Calculated properties

AuAsO4 (C2/c); r2SCAN+D3(BJ)-ATM; volume 14.9 Å³/atom
BaVPO6 (P312); r2SCAN+D3(BJ); volume 12.8 Å³/atom; vs experimental value: BaVPO6 (P21/c): volume 13.70 Å³/atom (diffraction)
MgCu2Ga (P4/mmm); AM05; volume 13.9 Å³/atom
NaLaHgBr6 (P312), at 1 GPa; HSEsol; volume 31.3 Å³/atom
In4P3As (P3m1), +0.8% uniaxial strain along [0001]; GFN1-xTB (tight binding); volume 27.0 Å³/atom
CoPt4Ni (P4/mmm), +0.75% uniaxial strain along [100]; MACE-MPA-0 (machine-learned potential); volume 14.3 Å³/atom
Ga2SeS (P3m1), +1% uniaxial strain along [1-100]; HSE06+D3(BJ); volume 22.3 Å³/atom
CuAgIn (Cc); PET-OMat-S (machine-learned potential); volume 17.8 Å³/atom
Cu2CoI4 (I-42m); MACE-MPA-0 (machine-learned potential); volume 31.8 Å³/atom
scandium sesquisulfide (C2/m), -0.75% uniaxial strain along [010]; DFT (r2SCAN); volume 21.3 Å³/atom
CsTiO6Cl (P312), -2.4% biaxial strain in the (0001) plane; DFT (LDA); volume 14.2 Å³/atom
Ta2NbCN2 (Pm); PET-OMat-S (machine-learned potential); volume 11.8 Å³/atom
Hg2Cd3S2Te3 (Imm2); PBEsol+U; volume 30.4 Å³/atom
Ge3Si7 (R3m), +1.5% biaxial strain in the (0001) plane; Tersoff (force field); volume 21.2 Å³/atom
Al3BP3Sb (Amm2); DFT (r2SCAN); volume 20.1 Å³/atom
InAl3P2Sb2 (Cm); DFT (r2SCAN); volume 25.8 Å³/atom
InGa3N4 (Amm2), +2% biaxial strain in the (001) plane; GFN1-xTB (tight binding); volume 14.1 Å³/atom
Ga5Al2As4Sb3 (R3m); DFT (LDA); volume 24.7 Å³/atom
Ti3Ga (Pmmn); DFT (LDA); volume 15.3 Å³/atom; vs experimental value: Ti3Ga (P63/mmc): volume 16.54 Å³/atom (diffraction)
ScAgCuSi (F-43m); rMS-RPBEl; volume 15.7 Å³/atom
MgCd2S3 (P-3m1), -1% biaxial strain in the (0001) plane; PET-OMAD-S (machine-learned potential); volume 18.8 Å³/atom
La3ZnCd (Cmcm); DFT (r2SCAN); volume 30.2 Å³/atom
GaInB3As5 (Cm); DFT-PBEsol; volume 17.5 Å³/atom
Cu2SnSiO6 (Pmm2); PBEsol+U (remark: not the ground state; doubtful: it relaxed to a cell whose proportions differ from the given one's by over 8%); volume 11.7 Å³/atom